Calculated properties

Experiment gives Lu2V2O7 (Fd-3m) a net moment of 0.176 μB/atom (at 5 K, by magnetisation measurements, on a polycrystal). r2SCANh predicts that pyrochlore Lu<sub>2</sub>V<sub>2</sub>O<sub>7</sub> has a magnetic moment of 0.18 μ_B/atom.
r2SCAN+rVV10 gives tetragonal RbNaSr<sub>2</sub>Ru<sub>6</sub>As<sub>6</sub> in #99 a magnetic moment of 0.00 μ_B/atom.
r2SCANh gives orthorhombic Mg<sub>2</sub>HgAs<sub>2</sub> in #73 a magnetic moment of 0.00 μ_B/atom.
r²SCAN predicts that trigonal LaAl<sub>2</sub>Ge<sub>2</sub> in #164 has a magnetic moment of 0.00 μ_B/atom.
r2SCAN+U predicts that monoclinic Ba<sub>8</sub>V<sub>7</sub>O<sub>22</sub> in #12 (remark: the magnetic order is undecided) has a magnetic moment of 0.19 μ_B/atom.
GGA-PBEsol predicts that hexagonal Re<sub>4</sub>TcC<sub>3</sub> in #187 has a magnetic moment of 0.00 μ_B/atom.
r2SCAN+rVV10 predicts that AgAl5S8 in R-3m has a magnetic moment of 0.00 μ_B/atom.
r2SCAN+rVV10 predicts that trigonal ZnSe in #164 has a magnetic moment of 0.00 μ_B/atom.